strontium bismuth plutonium oxide Sr<sub>2</sub>BiPuO<sub>6</sub> in #12 by r2SCAN+U → shortest Pu–O distance 2.14 Å, shortest Bi–O distance 2.32 Å, shortest Sr–O distance 2.49 Å
yttrium silver nickel fluoride YAgNiF<sub>6</sub> in #163 by r2SCAN+U → atomic volume 15 Å^3/atom
NaCo(HCO2)3 in C2 by r2SCAN+U → hull distance 120 meV/atom, theoretical density 1.98 g/cc
Ba3Ag2Te4 in C2/m by r2SCAN+rVV10 → avg. Bader vol. (Ag) 23.1 Å³, avg. Bader vol. (Ba) 28.7 Å³, avg. Bader vol. (Te) 44.4 Å³
Ni2PtTe6 in C2/m by r2SCAN+rVV10 → hyperbolic spectral bandwidth Δ(ħω) 0.00 eV, mean imaginary dielectric constant ε₂ due to interband transitions at wavelengths of 800 to 2500 nm 42
Ag-Au-In compound AgAu<sub>4</sub>In in #65 by DFT-r2SCAN → main component V<sub>zz</sub> of the EFG tensor at Ag -2.52 ×10²¹ V/m², (V<sub>xx</sub> − V<sub>yy</sub>)/V<sub>zz</sub> at the Ag site 0.24, main component V<sub>zz</sub> of the EFG tensor at In -1.45 ×10²¹ V/m², (V<sub>xx</sub> − V<sub>yy</sub>)/V<sub>zz</sub> at the In site 0.42, In NQCC (absolute value) 27.0 MHz, highest-frequency In NQR line 4.43 MHz
lanthanum ruthenium platinum phosphide La<sub>2</sub>RuPt<sub>3</sub>P<sub>4</sub> in #115 by DFT-r2SCAN → magnetic moment 0.0 μ_B/atom
calcium lanthanum antimonide CaLa<sub>4</sub>Sb<sub>5</sub> in #71 by r2SCAN+rVV10 → mean Bader charge on calcium atoms 1.43 e, mean Bader charge on lanthanum atoms 1.59 e, mean Bader charge on antimony atoms -1.56 e
Tl2USnS4 in P2/m by r2SCAN+rVV10 → atomic volume 27 Å^3/atom
Mn<sub>2</sub>O(PO<sub>4</sub>) in #2 by r2SCAN+U → atomic volume 11 Å^3/atom
zircon-type HoVO<sub>4</sub> by DFT-r2SCAN (remark: 4f levels left out) → pressure derivative of the band gap 7.3 meV/GPa, calculated change in band gap per unit volumetric strain -1.07 eV, calculated a<sub>V</sub> (lowest direct gap) -1.07 eV, bulk modulus −V(∂P/∂V) 146 GPa; vs lab value: bulk modulus = 143 GPa (powder, high-pressure X-ray diffraction in argon)
Ag2HgSnSeS3 in Cm by r2SCAN+rVV10 → elastic modulus c<sub>11</sub> 81.2 GPa, elastic modulus c<sub>12</sub> 32.7 GPa, elastic modulus c<sub>13</sub> 49.7 GPa, elastic modulus c<sub>22</sub> 66.0 GPa, elastic modulus c<sub>23</sub> 42.4 GPa, elastic modulus c<sub>33</sub> 63.5 GPa
La-Y-Mg compound LaYMg<sub>3</sub> in #74 by DFT-r2SCAN → mean Bader charge on lanthanum atoms 0.27 e, mean Bader charge on yttrium atoms 0.94 e, mean Bader charge on magnesium atoms -0.41 e
nickel platinum sulfide NiPt<sub>2</sub>S<sub>4</sub> in #227 by DFT-HSE06 → calculated E<sub>g</sub>^dir 1.13 eV, calculated E<sub>gap</sub> with SO coupling 0.49 eV, calculated SOC-corrected minimum direct gap 1.15 eV
lithium magnesium lead antimonide Li<sub>3</sub>Mg<sub>5</sub>PbSb<sub>3</sub> in #160 by r2SCAN shifted to the HSE06 gap + SOC → n<sub>o</sub>(589 nm) 3.98, refractive index along the c axis at 589 nm 3.89
C2H8Ag2ClN5O3S2 in P-1 by r2SCAN+rVV10 → main component V<sub>zz</sub> of the EFG tensor at Cl 5.75 ×10²¹ V/m², (V<sub>xx</sub> − V<sub>yy</sub>)/V<sub>zz</sub> at the Cl site 0.35, Cl NQCC (absolute value) 11.4 MHz, highest-frequency Cl NQR line 5.80 MHz